crystal & symmetry & case & functional & result & measured \\
\hline
GaO & Immm & at 8 GPa & revTPSS & cell volume per atom 12.6 Å3/atom & - \\
Mg$_3$Zn$_4$S$_7$ & R3m & - & hybrid DFT (HSE06) & calculated band-gap energy 3.54 eV & - \\
Mg$_2$SSe & R$\bar{3}$m & biaxially strained by -3% in the (0001) plane & hybrid DFT (HSE06) & calculated direct band gap 3.725 eV & - \\
ZnIn4Sb4S & R3m & - & hybrid DFT (HSE06) & ΔH$_f$ -0.27 eV atom⁻¹ & - \\
TiRuIrAl & F$\bar{4}$3m & - & rev-vdW-DF2 & G$_{VRH}$ 139.1 GPa; Young's modulus (Voigt–Reuss–Hill average) 348.4 GPa; single-crystal elastic constant C11 424.8 GPa; single-crystal elastic constant C12 139.1 GPa; single-crystal elastic constant C44 136.7 GPa & - \\
Zn$_4$SnTe$_5$ & R$\bar{3}$m & - & rev-vdW-DF2 & ΔH$_f$ -0.21 eV atom⁻¹ & - \\
CaAu$_2$Si$_2$ & I4/mmm & - & r2SCAN+rVV10 & cell volume per atom 18.7 Å3/atom & volume = 18.70 Å³/atom (diffraction) \\
3R-WS$_2$ & R3m & +1.2% axial strain in the [1$\bar{1}$00] direction & SCAN+rVV10 & E$_{strained}$ − E$_{unstrained}$ 1.402 meV per atom; axial stress under uniaxial loading (tensile positive) 2.825 GPa & - \\